Simulation summary

When Gd substituting for Ta (site 2 of 2) in 4Hb-TaS2 in P63/mmc (25% Gd) is calculated with rVV10, the cell length a is 3.476 Å, the unit-cell edge length c is 23.91 Å, the average distance from the dopant site to its 6 nearest neighbors is 2.703 Å and the per-atom volume change ΔV/V_0 is 5.376 %. We ran DFT (PBEsol) on monoclinic Bi2InSe4Cl in C2/m, No. 12 and found that its cell length a is 12.78 Å, its b-axis lattice constant is 4.040 Å and its unit-cell edge length c is 8.755 Å. We ran DFT (r2SCAN) on monoclinic PbSnSSe in P2/m, No. 10 and found that its cell length a is 7.348 Å, its b-axis lattice constant is 4.241 Å and its unit-cell edge length c is 7.349 Å. When Mo3Co2N in P4132 is calculated with DFT (r2SCAN), the cell length a is 6.637 Å. In experiments on it, a = 6.665 Å (diffraction). We ran DFT (r2SCAN) on a substitutional tin impurity at the aluminum site (Sn_Al) (next to 6 Al, 3 Ta and 3 Zr) in trigonal Zr3Ta3Al2C4 in P3m1, No. 156 (1 in 6) and found that its cell length a is 3.214 Å, its unit-cell edge length c is 19.43 Å, its average distance from the dopant site to its 12 nearest neighbors is 3.102 Å and its per-atom volume change ΔV/V_0 is 0.550 %. When a substitutional rhodium impurity at the copper site (Rh_Cu) (next to 8 Cu) in D03 Cu3Al (1 in 24) is calculated with DFT (r2SCAN), the cell length a is 5.794 Å, the average distance from the dopant site to its 8 nearest neighbors is 2.583 Å and the per-atom volume change ΔV/V_0 is 0.549 %. We ran DFT (r2SCAN) on hexagonal Sr2AgPdAu8 in P-6m2, No. 187 and found that its cell length a is 5.625 Å, its unit-cell edge length c is 9.194 Å, its ρ is 12.95 g cm⁻³, its average nearest-neighbor distance ⟨d_NN⟩ is 2.878 Å and its average distance between Au and its 6 nearest neighbours is 2.811 Å. We ran DFT (r2SCAN) on a substitutional selenium impurity at the bismuth site (Se_Bi) (site 1 of 2) in trigonal Rb3KNa2Bi2 in P3m1, No. 156 (1 in 8) and found that its cell length a is 5.781 Å, its unit-cell edge length c is 11.70 Å, its average distance from the dopant site to its 3 nearest neighbors is 3.334 Å and its per-atom volume change ΔV/V_0 is -0.719 %. We ran DFT (r2SCAN) on As substituting for P in TaP in I41md (1 in 18) and found that its cell length a is 3.326 Å, its unit-cell edge length c is 11.46 Å, its average distance from the dopant site to its 6 nearest neighbors is 2.578 Å and its per-atom volume change ΔV/V_0 is 0.607 %. We ran DFT (r2SCAN) on a substitutional cobalt impurity at the platinum site (Co_Pt) in orthorhombic VPt2Pd6 in Fmmm, No. 69 (1 in 6) (remark: doubtful) and found that its cell length a is 3.884 Å, its b-axis lattice constant is 11.58 Å, its unit-cell edge length c is 11.72 Å, its average distance from the dopant site to its 12 nearest neighbors is 2.714 Å and its per-atom volume change ΔV/V_0 is -0.446 %. When V substituting for Cd in wurtzite CdSe in P63mc (1 in 18) is calculated with DFT (r2SCAN), the cell length a is 4.337 Å, the unit-cell edge length c is 7.051 Å and the per-atom volume change ΔV/V_0 is -0.530 %. We ran DFT (r2SCAN) on SrPt2SnAs in P21/m and found that its cell length a is 4.565 Å, its b-axis lattice constant is 4.490 Å, its unit-cell edge length c is 10.44 Å, its ρ is 10.42 g cm⁻³, its average nearest-neighbor distance ⟨d_NN⟩ is 2.679 Å and its conventional unit cell angle β is 90.48 °. We ran DFT (r2SCAN) on tetragonal Ti5Si4 in P41212, No. 92 and found that its cell length a is 6.686 Å and its unit-cell edge length c is 12.15 Å. As measured, it has a = 6.713, c = 12.19 Å (tetragonal, Zr5Si4 type). When Cu3BiTe4 in Fmm2 is calculated with DFT (PBEsol) (remark: doubtful: the k-mesh, or the interpolation on it, may be too coarse), the cell length a is 8.555 Å and the b-axis lattice constant is 8.609 Å. We ran DFT (r2SCAN) on a substitutional phosphorus impurity at the antimony site (P_Sb) (site 4 of 6) in orthorhombic ordered In0.625Al0.375Sb in Amm2, No. 38 (1 in 16) and found that its cell length a is 4.507 Å, its b-axis lattice constant is 8.998 Å, its unit-cell edge length c is 25.45 Å, its average distance from the dopant site to its 4 nearest neighbors is 2.535 Å and its per-atom volume change ΔV/V_0 is -1.992 %. We ran DFT (PBEsol) on UNi2Al3 in Cmmm and found that its cell length a is 5.123 Å, its b-axis lattice constant is 8.869 Å and its unit-cell edge length c is 3.997 Å. We ran DFT (r2SCAN) on a substitutional cadmium impurity at the zinc site (Cd_Zn) (site 2 of 2) in hexagonal Cu13Zn3 in P-6m2, No. 187 (1 in 9) and found that its cell length a is 5.129 Å, its unit-cell edge length c is 8.373 Å, its average distance from the dopant site to its 12 nearest neighbors is 2.630 Å and its per-atom volume change ΔV/V_0 is 1.182 %. When P substituting for O (4-fold site) in SrAuO2 in C2/m (1 in 12) is calculated with hybrid DFT (HSE06), the cell length a is 7.171 Å, the b-axis lattice constant is 10.07 Å, the unit-cell edge length c is 3.658 Å, the average distance from the dopant site to its 2 nearest neighbors is 2.248 Å and the per-atom volume change ΔV/V_0 is 4.155 %. When Au substituting for Bi in SrBi2O6 in P-31m (1 in 6) is calculated with hybrid DFT (HSE06), the cell length a is 5.491 Å, the unit-cell edge length c is 5.388 Å, the average distance from the dopant site to its 6 nearest neighbors is 1.980 Å and the per-atom volume change ΔV/V_0 is -1.869 %. When a substitutional nitrogen impurity at the sulfur site (N_S) in tetragonal Cu3AsS4 in I-42m, No. 121 (1 in 16) is calculated with DFT (r2SCAN), the cell length a is 5.206 Å, the unit-cell edge length c is 10.38 Å, the average distance from the dopant site to its 4 nearest neighbors is 1.930 Å and the per-atom volume change ΔV/V_0 is -3.008 %. We ran DFT (r2SCAN) on a substitutional antimony impurity at the tellurium site (Sb_Te) (site 3 of 4) in triclinic Cd5ZnS2Te4 in P1, No. 1 (1 in 8) and found that its cell length a is 4.356 Å, its b-axis lattice constant is 7.725 Å, its unit-cell edge length c is 11.74 Å, its average distance from the dopant site to its 4 nearest neighbors is 2.724 Å and its per-atom volume change ΔV/V_0 is -0.309 %. We ran DFT (r2SCAN) on a substitutional tin impurity at the hafnium site (Sn_Hf) in rhombohedral Ti3Hf2C2N3 in R-3m, No. 166 (1 in 8) and found that its cell length a is 3.119 Å, its unit-cell edge length c is 38.12 Å, its average distance from the dopant site to its 6 nearest neighbors is 2.261 Å and its per-atom volume change ΔV/V_0 is 0.421 %. We ran DFT (PBEsol) on Cu substituting for Cr in CrWN2 in Cm (1 in 8) and found that its cell length a is 4.925 Å, its b-axis lattice constant is 2.877 Å, its unit-cell edge length c is 5.520 Å, its average distance from the dopant site to its 6 nearest neighbors is 2.163 Å and its per-atom volume change ΔV/V_0 is 0.562 %. We ran DFT (r2SCAN) on Hg substituting for Ga in Ba2PtPdGa6 in R-3m (1 in 18) and found that its cell length a is 6.612 Å, its unit-cell edge length c is 17.99 Å, its average distance from the dopant site to its 6 nearest neighbors is 2.865 Å and its per-atom volume change ΔV/V_0 is 1.313 %. When Cd6S5Te in C2 is calculated with DFT (r2SCAN), the cell length a is 13.38 Å, the b-axis lattice constant is 5.986 Å, the unit-cell edge length c is 8.469 Å, the ρ is 4.965 g cm⁻³, the average nearest-neighbor distance ⟨d_NN⟩ is 2.568 Å and the conventional unit cell angle β is 108.4 °. We ran DFT (r2SCAN) on LaPtNi4 in Cmmm and found that its cell length a is 4.903 Å, its b-axis lattice constant is 9.095 Å, its unit-cell edge length c is 4.004 Å, its ρ is 10.58 g cm⁻³, its average nearest-neighbor distance ⟨d_NN⟩ is 2.526 Å and its average distance between Ni and its 8 nearest neighbours is 2.509 Å. We ran DFT (r2SCAN) on a substitutional chlorine impurity at the selenium site (Cl_Se) (site 2 of 2) in tetragonal ordered PbS0.25Se0.75 in P4/mmm, No. 123 (1 in 12) and found that its cell length a is 4.340 Å, its unit-cell edge length c is 12.27 Å, its average distance from the dopant site to its 6 nearest neighbors is 3.173 Å and its per-atom volume change ΔV/V_0 is 0.321 %. When Ti2As in I4/mmm is calculated with DFT (r2SCAN), the cell length a is 3.673 Å, the unit-cell edge length c is 14.18 Å, the ρ is 5.926 g cm⁻³, the average nearest-neighbor distance ⟨d_NN⟩ is 2.605 Å and the shortest interatomic distance is 2.597 Å. We ran DFT (r2SCAN) on trigonal potassium hexafluoroiridate(IV) (K2IrF6) in P-3m1, No. 164 and found that its cell length a is 5.767 Å and its unit-cell edge length c is 4.585 Å. Experiment gives it a = 5.789, c = 4.651 Å (diffraction). When a substitutional tin impurity at the gallium site (Sn_Ga) (site 2 of 3) in tetragonal Ag3Ga2AlSe6 in I-4, No. 82 (1 in 4) is calculated with DFT (r2SCAN), the cell length a is 6.032 Å, the unit-cell edge length c is 33.87 Å, the average distance from the dopant site to its 4 nearest neighbors is 2.709 Å and the per-atom volume change ΔV/V_0 is 3.557 %. We ran DFT (r2SCAN) on monoclinic CaLa2RuO6 in P21/c, No. 14 and found that its cell length a is 5.692 Å, its b-axis lattice constant is 5.904 Å and its unit-cell edge length c is 9.856 Å. When a substitutional gallium impurity at the germanium site (Ga_Ge) (site 7 of 9) in trigonal Sn2Ge9Si in P3m1, No. 156 (1 in 36) is calculated with DFT (r2SCAN), the cell length a is 4.101 Å, the unit-cell edge length c is 20.15 Å, the average distance from the dopant site to its 4 nearest neighbors is 2.452 Å and the per-atom volume change ΔV/V_0 is -0.530 %.